DFT results

Ni2YLaO7 [Imma] by r²SCAN+U → bulk modulus 191 GPa
MgZrTe2I2 [P-3m1] by r²SCAN+D4 → shear modulus 13 GPa, Young's modulus 32 GPa
orthorhombic perovskite calcium iridate by DFT (r2SCAN) → width of the clear window above the lowest plasmon 0.00 eV, width of the hyperbolic range of photon energy 0.00 eV, chroma C* 10, lightness L* 62, redness a* -6, yellowness b* -7
D019 SnFe3 [P6_3/mmc] by DFT (r2SCAN) → volume 14.2 Å³ per atom [experimental value: volume 13.98 Å³/atom (diffraction)]
orthorhombic MgCsH3, temperature: 300 by DFT (r2SCAN) → lattice thermal conductivity along c at 300 K by the Boltzmann equation in r2SCAN 1.99 W/(m K)
ZnSb2 [P2_1/c] by hybrid DFT (HSE06) → energy of formation -0.12 eV per atom
GeSi2O6 [C2], gap: G0W0, wavelength: 589, thickness: 500 by r²SCAN with independent particles and G0W0's gap, at long wavelengths → long-wave refractive index by independent particles 1.52, long-wave birefringence by independent particles 0.008
SnTi2O6 [P-31m], (10-12)-oriented surface by DFT (r2SCAN) → surface energy 1.02 J/m²